{"formula": "O4 Pb2 Sn1", "sg": "Pmc21", "xc": "r2SCAN meta-GGA", "volume per atom [Å³ per atom]": 18.3}
{"formula": "ZrTiSn2Se2", "sg": "P4mm", "case": "at 1 GPa", "xc": "N12", "volume per atom [Å³ per atom]": 20.2}
{"formula": "Ba2 Ge4 Ni1 Pt1 Ru2", "sg": "P-4m2", "xc": "r2SCAN meta-GGA", "volume per atom [Å³ per atom]": 21.3}
{"formula": "SbSBr", "sg": "P3m1", "xc": "r²SCAN+D3(BJ)", "volume per atom [Å³ per atom]": 28.1, "experiment": "SbSBr (Pnma): volume 26.01 Å³/atom (diffraction)"}
{"formula": "Pt4In3Sn", "sg": "I4/mmm", "xc": "HSE06 hybrid DFT", "volume per atom [Å³ per atom]": 17.8}
{"formula": "trichromium silicide (Cr3Si)", "sg": "Pm-3n", "xc": "r2SCAN meta-GGA", "volume per atom [Å³ per atom]": 11.2, "experiment": "volume 11.81 Å³/atom (diffraction)"}
{"formula": "orthorhombic iron disulfide", "case": "+1.2% uniaxial strain along [010]", "xc": "r2SCAN meta-GGA", "volume per atom [Å³ per atom]": 13.6, "experiment": "unstrained FeS2 (Pnnm): volume 13.61 Å³/atom (diffraction)"}
{"formula": "Cr1 Hf2 Mn1", "sg": "Fm-3m", "xc": "DFT-LDA", "volume per atom [Å³ per atom]": 15.2}
{"formula": "C4H8N2O2Se", "sg": "P-1", "case": "at 1.5 GPa", "xc": "HSE06+D3", "volume per atom [Å³ per atom]": 9.0}
{"formula": "Ag5 Cl1 Se2", "sg": "C2/m", "case": "+2.4% biaxial strain in the (001) plane", "xc": "PET-OMat-S (machine-learned potential)", "volume per atom [Å³ per atom]": 22.4}
{"formula": "ZrNb2Ti3Ge2Si", "sg": "Amm2", "xc": "r2SCAN meta-GGA", "volume per atom [Å³ per atom]": 16.8}
{"formula": "Ba2 Bi1 Cd1 P1", "sg": "Cmc21", "xc": "MACE-MPA-0+D3(BJ) (machine-learned potential)", "volume per atom [Å³ per atom]": 33.4}
{"formula": "VWMoPd", "sg": "P4/nmm", "xc": "PET-OMat-S (machine-learned potential)", "volume per atom [Å³ per atom]": 15.2}
{"formula": "laitakarite (Bi4Se3)", "sg": "R-3m", "case": "+1.2% uniaxial strain along [11-20]", "xc": "PET-MAD-S 1.6+D3(BJ) (machine-learned potential)", "volume per atom [Å³ per atom]": 30.8, "experiment": "unstrained Bi4Se3 (R-3m): volume 30.08 Å³/atom (diffraction)"}
{"formula": "Al1 Ga2 N3", "sg": "P3m1", "case": "-1% biaxial strain in the (0001) plane", "xc": "r2SCAN meta-GGA", "volume per atom [Å³ per atom]": 10.9}
{"formula": "Be2 Hg1 Se3", "sg": "Cc", "xc": "r2SCAN meta-GGA", "volume per atom [Å³ per atom]": 20.6}
{"formula": "AuCu3-type UPb3", "sg": "Pm-3m", "xc": "DFT (PBEsol)", "remark": "not the ground state", "volume per atom [Å³ per atom]": 26.6, "experiment": "volume 27.36 Å³/atom (diffraction)"}
{"formula": "LiHgBi", "sg": "Cmcm", "xc": "r²SCAN+rVV10", "volume per atom [Å³ per atom]": 23.3}
{"formula": "BaBe2CdB2O6F2", "sg": "P-3", "xc": "r2SCAN meta-GGA", "volume per atom [Å³ per atom]": 10.7}
{"formula": "Al2 Co1 Cu1 Ru2 Ti2", "sg": "P-4m2", "case": "P-4m2 order with 33% unlike pairs", "xc": "r²SCAN+rVV10", "volume per atom [Å³ per atom]": 13.2}
{"formula": "RbMgCuTe2", "sg": "I-4m2", "case": "+1% uniaxial strain along [110]", "xc": "r2SCAN meta-GGA", "volume per atom [Å³ per atom]": 30.2}
{"formula": "C40 chromium disilicide", "xc": "DFT (PBEsol)", "volume per atom [Å³ per atom]": 11.6, "experiment": "volume 12.02 Å³/atom (diffraction)"}
{"formula": "alpha-tetrathiafulvalene (C6H4S4)", "sg": "P21/c", "case": "+1% biaxial strain in the (001) plane", "xc": "r²SCAN+D4", "volume per atom [Å³ per atom]": 13.9, "experiment": "unstrained C6H4S4 (P21/c): volume 14.38 Å³/atom (290 K, diffraction)"}
{"formula": "F4 Hg1 Sr1", "sg": "Cmcm", "xc": "r2SCAN meta-GGA", "volume per atom [Å³ per atom]": 18.3}